| formula | symmetry | system | theory | remark | bulk modulus [GPa] | expt. |
|---|---|---|---|---|---|---|
| La$_2$TiRuO$_6$ | P4/mmm, No. 123 | - | DFT (PBEsol) | - | 206 | - |
| hexagonal K$_3$Sb | - | - | DFT (PBE) | - | 12 | - |
| ordered HgSe$_{0.25}$Te$_{0.75}$ | P$\bar{4}$3m, No. 215 | - | DFT (PBE) | - | 36 | - |
| HfNiGe$_2$ | Pmc2$_1$, No. 26 | - | DFT (PBE) | - | 109 | - |
| fcc Ti | - | - | DFT (PBEsol) | - | 116 | Ti (P63/mmc): bulk modulus = 110 GPa (polycrystal, 99.0% Ti, annealed bar) |
| galena (PbS) | Fm$\bar{3}$m, No. 225 | started as R3m | r2SCAN+rVV10 | - | 61 | bulk modulus = 62 GPa (298 K, adiabatic) |
| CdI2-type HfSe$_2$ | - | - | DFT-LDA | - | 47 | - |
| Hg2BeSTe2 | Imm2 | - | SevenNet-0 (machine-learned potential) | doubtful: it relaxed to a cell whose proportions differ from the given one's by over 8% | 44 | - |
| PbTaAsO$_6$ | P312, No. 149 | - | DFT (PBE) | - | 102 | - |
| YTe | P6$_3$/mmc, No. 194 | - | PET-OMAD-S (machine-learned potential) | - | 62 | YTe (Fm-3m): bulk modulus = 67 GPa (powder, high-pressure energy-dispersive XRD) |
| fcc Ni | - | - | DFT (PBE) | - | 199 | bulk modulus = 186 GPa (fcc) |
| TaNbVC$_2$ | R3m, No. 160 | - | PET-OMAD-S (machine-learned potential) | - | 230 | - |